MgSb2O6 (P42/mnm): calculated and measured properties

Band gap: calculated: r2SCAN+rVV10 2.16 eV; PBEsol 1.27 eV; MS2 1.80 eV; LDA 1.35 eV; PBE 1.06 eV; DD-RSH-CAM with spin-orbit coupling 4.76 eV; r2SCAN+D4 2.02 eV; r²SCAN 2.11 eV; HSE03 2.86 eV; HSE06 3.20 eV; DD-r2SCANH with spin-orbit coupling 4.49 eV; an optimally tuned hybrid with spin-orbit coupling 4.11 eV; SCAN 1.94 eV; evGW0 4.18 eV | experiment: 4.05 eV (powder, UV-vis diffuse reflectance); 4.3 eV (optical gap, powder, optical)
Density: calculated: r2SCAN+rVV10 6.03 g/cm³; PBE 5.75 g/cm³; PBEsol 5.927 g/cm³; HSE06 6.02 g/cm³; r²SCAN 5.99 g/cm³; r2SCANh 6.05 g/cm³; r2SCAN+U+rVV10 6.03 g/cm³ | experiment: 5.7 g/cm³ (bystromite, natural mineral); 5.99 g/cm³ (byströmite, calculated from X-ray cell)
Lattice constant a: calculated: PBEsol 4.678 Å; PBE 4.727 Å; r²SCAN 4.664 Å | experiment: 4.63 Å (trirutile); 4.68 Å (byströmite, tapiolite type); 4.653 Å (bystromite (tetragonal), 300 K, powder XRD full-profile refinement)
Volume: calculated: r²SCAN 11.21 Å³/atom; PET-OMat-S+D3(BJ) (machine-learned potential) 11.43 Å³/atom; PBEsol 11.33 Å³/atom; r2SCAN+D3(BJ) 11.11 Å³/atom; HSE06 11.16 Å³/atom; PBE 11.68 Å³/atom; r2SCAN+U+rVV10 11.13 Å³/atom; PET-OMat-S (machine-learned potential) 11.67 Å³/atom; r2SCAN+rVV10 11.13 Å³/atom; MACE-MPA-0 (machine-learned potential) 11.54 Å³/atom; SevenNet-l3i5 (machine-learned potential) 11.65 Å³/atom; r2SCANh 11.09 Å³/atom | experiment: 10.97 Å³/atom (diffraction)
Lattice constant c: calculated: PBE 9.38 Å; PBEsol 9.315 Å; r²SCAN 9.261 Å | experiment: 9.21 Å (bystromite, natural mineral); 9.238 Å (bystromite (tetragonal), 300 K, powder XRD full-profile refinement)
Formation energy: calculated: r²SCAN -1.954 eV/atom; PBE -1.769 eV/atom; PBEsol -1.884 eV/atom; SevenNet-l3i5 (machine-learned potential) -1.758 eV/atom; the RPA on formation and cohesion (on r2SCAN's orbitals) -1.98 eV/atom; MACE-MPA-0 (machine-learned potential) -1.932 eV/atom; r2SCAN+U+rVV10 -2.059 eV/atom; r2SCAN+D3(BJ) -2.005 eV/atom; HSE06 -1.785 eV/atom; r2SCAN+rVV10 -2.024 eV/atom; r2SCANh -1.957 eV/atom | experiment: -1743 kJ/mol, or -2.007 eV/atom (formation enthalpy, bystromite (tetragonal), powder, 298.15 K, high-temperature oxide melt solution calorimetry)